Computed values

10H-zinc(II) sulfide by DFT-PBE => calculated min. direct gap 2.026 eV; vs experimental value: ZnS (zincblende, F-43m): band gap = 3.68 eV (300 K)
PbNbCSn (P3m1, #156) by DFT-PBEsol => heat of formation 0.7 eV per atom
Ba4Hf3ZrS12 (P-1, #2), -2% uniaxial strain along [001] by HSE06@PBE => calculated min. direct gap 2.156 eV
BaCaZr2O6 (Cmmm, #65) by HSE06@PBE => calculated min. direct gap 5.189 eV
wurtzite aluminum arsenide by DFT-PBEsol => θD from the mean sound velocity 375.4 K; vs experimental value: AlAs (sphalerite, F-43m): Debye temperature = 417 K
Ge6SSe3Te2 (C2/m, #12) by DFT (LDA) (remark: doubtful: it includes the strain energy of another functional's geometry) => heat of formation -0.2 eV per atom
LuYAl2O6 (P4/mmm, #123) by LAK => electron band mass 0.48 mₑ
Cu4SnAs10 (R3m, #160) by DFT-PBE => density 5.376 g/cm³, average nearest-neighbor distance ⟨dNN⟩ 2.413 Å, lattice parameter a 7.897 Å, cell parameter along the c axis 19.25 Å, average As-site bond length (first coordination sphere) 2.418 Å
ScYAl2O6 (P-3m1, #164) by DFT-PBE => atomic volume 11 Å³/atom
GeSe2 (germanium diselenide) (I-42d, #122), +3% uniaxial strain along [001] by PET-OMat-S (machine-learned potential) (remark: without LO-TO splitting) => highest-frequency Γ mode without LO–TO splitting 278 1/cm
MgZnO2 (C2/m), +1% uniaxial strain along [001] by MACE-MPA-0 (machine-learned potential) => atomic volume 10 Å³/atom
SrAl6ZrO12 (C2) by DFT (LDA) => calculated VBM–CBM gap 3.1 eV
Ag2CuIn (P3m1), at 4 GPa by DFT-r2SCAN => atomic volume 17 Å³/atom
PtPF (P3m1), at 2 GPa by PW91 => calculated VBM–CBM gap 0.5 eV
rock-salt titanium mononitride by DFT (LDA) => N(E) within ~0.2 eV of EF 0.395 states/eV per atom, average vF 7.418 10⁵ m/s, modulus of rigidity (Hill average) 211.9 GPa, Young's modulus (Voigt–Reuss–Hill average) 520.5 GPa, single-crystal elastic constant C11 687.8 GPa, single-crystal elastic constant C12 135.3 GPa; vs experimental value: shear modulus = 173 GPa (Brillouin scattering), Young's modulus = 350 GPa, C11 = 625 GPa (cubic), C12 = 165 GPa (cubic)
MoTeSe (R3m, #160), +3% biaxial strain in the (0001) plane by optB88-vdW => energy relative to the unstrained structure 21.31 meV atom⁻¹, average in-plane normal stress (+ tensile, − compressive) 4.546 GPa
orthorhombic dicalcium stannide by DFT-PBE => atomic volume 32 Å³/atom
TaNbC2 (P-6m2, #187) by DFT-PBEsol => atomic volume 13 Å³/atom
Mg5ZnO6 (C2/m, #12), -1.5% biaxial strain in the (010) plane by DFT-PBE => longest center-to-vertex distance in the O coordination polyhedron 2.156 Å, strain along the (010) plane normal 0.765 %
delafossite AgAlO2 (R-3m) by DFT-PBE => atomic volume 11 Å³/atom; vs experimental value: AgAlO2 (P63/mmc): volume = 11.09 Å³/atom (diffraction)
SrAg2BiP (I4mm, #107) by PET-OMat-S (machine-learned potential) => atomic volume 25 Å³/atom
SnSi7C8 (Cm), +4.5% shear strain between [001] and [010] by DFT-r2SCAN => hole eff. mass (directional harmonic avg.) 0.695 mₑ, energy relative to the unstrained structure 12.51 meV atom⁻¹, shear component of the stress tensor 8.108 GPa
WO3 (tungstic oxide) (Pm-3m, #221) by PET-OMat-S (machine-learned potential) (remark: without LO-TO splitting) => highest-frequency Γ mode without LO–TO splitting 621 1/cm
face-centered cubic gold by DFT-PBEsol => atomic volume 17 Å³/atom; vs experimental value: volume = 16.96 Å³/atom (diffraction)
Hf2RuNi (P4/mmm, #123), -1% biaxial strain in the (001) plane by DFT-PBE => average in-plane normal stress (+ tensile, − compressive) -2.943 GPa
HfZrNb2O8 (C222, #21) by DFT-PBE => heat of formation -2.9 eV per atom
Pt3Hg (Pm-3m, #221), -0.8% biaxial strain in the (111) plane by DFT-r2SCAN => lowest zone-center optical phonon frequency (negative if imaginary) 95.97 1/cm
CuPt-ordered Ga2PAs (R3m) by HSE03 => calculated min. direct gap 1.719 eV; vs experimental value: GaP0.5As0.5 (alloy, F-43m): smallest direct gap = 2.04 eV (polycrystal, 1e+17 carriers per cm³, 300 K, electroreflectance)
WMoGe2Si2 (Amm2, #38), +3% biaxial strain in the (001) plane by DFT (LDA) (remark: doubtful) => N(E) within ~0.2 eV of EF 0.135 states/eV per atom
Si2CGe (I-42d, #122), -1% biaxial strain in the (001) plane by PET-MAD-S 1.6+D3(BJ) (machine-learned potential) (remark: without LO-TO splitting) => highest-frequency Γ mode without LO–TO splitting 687 1/cm
Mg4Ga2O7 (P63/mmc, #194) by PBE+D4+U => calculated min. direct gap 2.794 eV
SnReSe4 (P3m1), at 0.5 GPa by rev-vdW-DF2 => net spin moment 0.1 μB/atom